DFT results

crystal; symmetry; case; method; volume per atom [Å^3/atom]; experimental value
tetragonal Zr2SbN2; I4/mmm, no. 139; under 2 GPa pressure; r2SCAN meta-GGA; 18; -
rhombohedral PbHgSTe; R3m, no. 160; -; DFT-LDA; 33; -
rhombohedral Hf4TiCN4; R3m, no. 160; (0001)-plane biaxial strain: -3%; DFT (PBEsol); 11; -
hexagonal WNb3S8; P-6m2, no. 187; -; GFN1-xTB (tight binding); 17; -
ScRuCd2; Fm-3m; -; r2SCAN meta-GGA; 18; -
NaZnHCl2; Pmmm; -; SevenNet-0 (machine-learned potential); 18; -
InAl7; P4/mmm; -; DFT (PBEsol); 17; -
tetragonal Sr2TiMoO6; P4/mmm, no. 123; -; DFT (PBEsol); 12; -
tetragonal AgNdO2; I41/amd, no. 141; -; MACE-MPA-0 (machine-learned potential); 16; -
β-silicon nitride; -; uniaxially strained by +2% along [0001]; PET-OMat-S (machine-learned potential); 11; unstrained Si3N4 (P63/m): volume 10.39 Å³/atom (200 K, diffraction)
NiGa2Se4; I-42m; -0.5% biaxial strain in the (001) plane; SevenNet-0 (machine-learned potential); 24; -
hexagonal ordered CaS0.5Se0.5; P-6m2, no. 187; -; PBE+D3; 30; -
Mo2IrCu; Pmm2; at 4 GPa; DFT-LDA; 14; -
Pt3In2; P63/mmc; -; PET-OMAD-S (machine-learned potential); 19; -
monoclinic Ti2VPtSi4; Pm, no. 6; under 4 GPa pressure; DFT (PBEsol); 14; -
trigonal RuWC2; P3m1, no. 156; -; PET-MAD-S 1.6 (machine-learned potential); 12; -